Q: What does r²SCAN give for YNi4Ge2 (space group P42/mnm)?
A: The highest vibration at Γ, without the longitudinal shift is 277 cm⁻¹, the lowest optical vibration is 83 cm⁻¹ and the frequency of Y in step with its own copies is 156.3 cm⁻¹.

Task: estimate the r²SCAN result for Zr2Ni3P3 (space group Pnma).
Answer: highest vibration at Γ, without the longitudinal shift 424 cm⁻¹, lowest optical vibration 86 cm⁻¹ and root-mean-square frequency of the vibrations 252.1 cm⁻¹

Q: What does r²SCAN give for La3YTi4O14 (space group R-3m)?
A: The highest vibration at Γ, without the longitudinal shift is 735 cm⁻¹.

Q: What does r²SCAN give for YIr3P (space group I4mm)?
A: The highest vibration at Γ, without the longitudinal shift is 478 cm⁻¹, the lowest optical vibration is 105 cm⁻¹ and the frequency of Y in step with its own copies is 130.7 cm⁻¹.

Q: What does r²SCAN give for Sr3Pt4Cd7 (space group Immm)?
A: The highest vibration at Γ, without the longitudinal shift is 153 cm⁻¹, the lowest optical vibration is 40 cm⁻¹ and the frequency of Sr in step with its own copies is 110.7 cm⁻¹.

Task: estimate the r²SCAN result for MgGeO3 (space group Pbca).
Answer: highest vibration at Γ, without the longitudinal shift 920 cm⁻¹, share of the strongest infrared line between 770 and 1250 cm⁻¹ in the strength of all 5 %, strength of the strongest infrared line between 770 and 1250 cm⁻¹ 141 km/mol per formula unit, strength per volume of all the infrared lines between 770 and 1250 cm⁻¹ 5.90 km/mol per Å³ and strongest infrared line between 770 and 1250 cm⁻¹ 860 cm⁻¹
When it is measured, the highest zone-centre phonon is 903 cm⁻¹ (powder, micro-Raman spectroscopy).

Q: What does r2SCAN+rVV10 give for Bi4O5I2 (space group P21/c)?
A: The highest vibration at Γ, without the longitudinal shift is 771 cm⁻¹.

Task: estimate the r²SCAN result for Mn2InCr3Se8 (space group R-3m).
Answer: highest vibration at Γ, without the longitudinal shift 274 cm⁻¹, share of the strongest infrared line in the strength of all 50 %, strength of the strongest infrared line 1203 km/mol per formula unit, strength per volume of all the infrared lines 7.68 km/mol per Å³ and frequency of the strongest infrared line 251 cm⁻¹

Q: What does r2SCAN+U give for CuMg14ZnO16 (space group Pmmm)?
A: The highest vibration at Γ, without the longitudinal shift is 627 cm⁻¹, the share of the strongest infrared line in the strength of all is 27 %, the strength of the strongest infrared line is 5202 km/mol per formula unit, the strength per volume of all the infrared lines is 64.52 km/mol per Å³ and the frequency of the strongest infrared line is 391 cm⁻¹.

Q: What does r²SCAN give for HfCuSi2 (space group P4/nmm)?
A: The highest vibration at Γ, without the longitudinal shift is 359 cm⁻¹.

Q: What does r²SCAN give for CaCu4Al8 (space group I4/mmm)?
A: The highest vibration at Γ, without the longitudinal shift is 386 cm⁻¹, the lowest optical vibration is 87 cm⁻¹ and the frequency of Ca in step with its own copies is 211.6 cm⁻¹.

Task: estimate the r²SCAN result for Mg5Ta3N8 (space group R-3m).
Answer: highest vibration at Γ, without the longitudinal shift 712 cm⁻¹, lowest optical vibration 48 cm⁻¹ and root-mean-square frequency of the vibrations 420 cm⁻¹

Q: What does r2SCAN+rVV10 give for Al2CO (space group Pna21)?
A: The highest vibration at Γ, without the longitudinal shift is 862 cm⁻¹, the scattering efficiency of the strongest Raman line between 700 and 1400 cm⁻¹ is 14.8 10⁻⁹ per cm and steradian, the share of the strongest Raman line between 700 and 1400 cm⁻¹ in the spectrum's area is 2 % and the scattering efficiency of all the Raman lines between 700 and 1400 cm⁻¹, longitudinal ones aside is 64.4 10⁻⁹ per cm and steradian.

Q: What does r²SCAN give for CaTi3O7 (space group Pnma)?
A: The highest vibration at Γ, without the longitudinal shift is 1033 cm⁻¹, the strongest Raman line between 120 and 400 cm⁻¹ is 390 cm⁻¹, the scattering efficiency of the strongest Raman line between 120 and 400 cm⁻¹ is 88.7 10⁻⁹ per cm and steradian, the share of the strongest Raman line between 120 and 400 cm⁻¹ in the spectrum's area is 8 % and the scattering efficiency of all the Raman lines between 120 and 400 cm⁻¹, longitudinal ones aside is 458.2 10⁻⁹ per cm and steradian.

Q: What does r2SCAN+U give for Sr2Pb2CuFeO6 (space group Pnc2)?
A: The highest vibration at Γ, without the longitudinal shift is 721 cm⁻¹, the share of the strongest infrared line in the strength of all is 31 %, the strength of the strongest infrared line is 3249 km/mol per formula unit, the strength per volume of all the infrared lines is 55.63 km/mol per Å³ and the frequency of the strongest infrared line is 334 cm⁻¹.

Q: What does r²SCAN give for CaCu4As3 (space group P4/mmm)?
A: The highest vibration at Γ, without the longitudinal shift is 217 cm⁻¹ and the lowest optical vibration is -25 cm⁻¹.